DFT results

LDA predicts that CrVSe$_{4}$ [Cmmm, orthorhombic] (pressurized to 5 GPa) has a total magnetic moment per atom of 0.25 μB per atom.

HSE06 predicts that TiTa3O8 [P2/m] has a total magnetic moment per atom of 0.06 μB per atom.

r2SCAN+D3(BJ) gives Na2CuF4 [P21/c] a total magnetic moment per atom of 0.14 μB per atom.

PBEsol+U predicts that Cd$_{2}$MnZnS$_{4}$ [Cm, monoclinic] has a total magnetic moment per atom of 0.62 μB per atom.

PBE predicts that Ta$_{4}$Nb$_{2}$Ni$_{7}$ [R$\bar{3}$m, rhombohedral] has a total magnetic moment per atom of 0.00 μB per atom.

vdW-DF-cx predicts that KLaNbRuO$_{6}$ [F$\bar{4}$3m, cubic] has a total magnetic moment per atom of 0.03 μB per atom.

HSE06 gives Cs2MoHgF6 [Fm-3m] a total magnetic moment per atom of 0.20 μB per atom.

r2SCAN predicts that EuAl$_{2}$Si$_{2}$ [P$\bar{3}$m1, trigonal] (ε_[0001] = +1%, uniaxial) has a total magnetic moment per atom of 1.38 μB per atom. In the lab, unstrained EuAl2Si2 (P-3m1) shows a saturation moment per atom of 1.4 μB (single crystal, in a saturating field, 2 K, SQUID magnetisation).

LAK gives Fe$_{2}$CoCu [P2/m, monoclinic] a total magnetic moment per atom of 1.88 μB per atom.

PBEsol gives CoRh2O4 [Fd-3m] (+1% biaxial strain in the (001) plane) a total magnetic moment per atom of 0.00 μB per atom.

rev-vdW-DF2 gives MnBi2P2I2 [R-3m] (-1.5% biaxial strain in the (0001) plane) a total magnetic moment per atom of 0.70 μB per atom.

PBE gives HfZrVGeO$_{8}$ [I$\bar{4}$, tetragonal] a total magnetic moment per atom of 0.08 μB per atom.

r2SCAN gives CoGeCrO$_{4}$ [Pnma, orthorhombic] a total magnetic moment per atom of 0.00 μB per atom.

PBE predicts that CrFeCo$_{4}$Ge$_{2}$ [R$\bar{3}$m, rhombohedral] has a total magnetic moment per atom of 1.23 μB per atom.

LDA gives VTaO4 [Cmmm] a total magnetic moment per atom of 0.32 μB per atom.

PBEsol predicts that Fe$_{3}$Ni$_{2}$ [C2/m, monoclinic] (+2.4% (100) biaxial strain, out-of-plane dimension fixed) has a total magnetic moment per atom of 1.81 μB per atom. In experiments on unstrained Fe0.6Ni0.4 (alloy, Fm-3m), the saturation moment per atom is 1.8 μB (experimental value quoted from Swartzendruber et al.).

revPBE predicts that Co3PtNi3 [R3m] has a total magnetic moment per atom of 1.03 μB per atom.

revTPSS predicts that MnBi [P6$_{3}$/mmc, hexagonal] (pressurized to 4.5 GPa) has a total magnetic moment per atom of 1.69 μB per atom. Measurements on MnBi (NiAs type, low-temperature phase, P63/mmc) at ambient pressure find a saturation moment per atom of 1.92 μB.

rVV10 predicts that VSnTe$_{4}$ [P2/m, monoclinic] ([100], [010] shear strain component = +0.75%) has a total magnetic moment per atom of 0.00 μB per atom.

PBEsol predicts that NiO [R$\bar{3}$m, rhombohedral] (ε_[0001] = -1.2%, uniaxial) has a total magnetic moment per atom of 0.00 μB per atom.

LDA gives Sr2TiMoO6 [I4/m] a total magnetic moment per atom of 0.00 μB per atom.

r2SCAN predicts that Mn2IrCoGe2 [P-6m2] has a total magnetic moment per atom of 1.43 μB per atom.

LDA predicts that a sheet of VHfS2Se2 (+0.5% biaxial strain in its plane) has a total magnetic moment per atom of 0.17 μB per atom.

PBE+U gives CsTl$_{2}$VF$_{6}$ [R$\bar{3}$, rhombohedral] a total magnetic moment per atom of 0.00 μB per atom.

LAK predicts that Mn$_{5}$S$_{4}$Se [R3m, rhombohedral] (lattice parameters set to Cd$_{5}$S$_{4}$Se values) has a total magnetic moment per atom of 2.50 μB per atom.

PBE gives VSnS$_{4}$ [Cmmm, orthorhombic] a total magnetic moment per atom of 0.18 μB per atom.

PBEsol gives Ba$_{2}$FeVO$_{6}$ [Pmm2, orthorhombic] (ε_[100] = -1.6%, uniaxial) a total magnetic moment per atom of 0.38 μB per atom.

optB88-vdW predicts that MnNiAs$_{2}$ [P$\bar{3}$m1, trigonal] (ε$_{biax}$ = -3.6% in the (0001) plane) (remark: not the ground state) has a total magnetic moment per atom of 0.53 μB per atom.

vdW-DF-cx predicts that Zr$_{3}$V$_{2}$S$_{2}$Se$_{8}$ [P3m1, trigonal] has a total magnetic moment per atom of 0.14 μB per atom.

r2SCAN predicts that VO$_{2}$(R) (lattice parameters set to TiO$_{2}$ values) has a total magnetic moment per atom of 0.33 μB per atom.

r2SCAN gives cubic Heusler Mn$_{3}$Ga (lattice parameters set to Ru$_{3}$Ga values) a total magnetic moment per atom of 2.59 μB per atom. Experimentally, Mn3Ga (cubic D0_3, Fm-3m) has a saturation moment per atom of 0.133 μB (film, 300 K, on V-buffered MgO, possible atomic disorder).

PBE predicts that MgMnTe$_{2}$ [R3m, rhombohedral] (remark: not the ground state) has a total magnetic moment per atom of 1.25 μB per atom.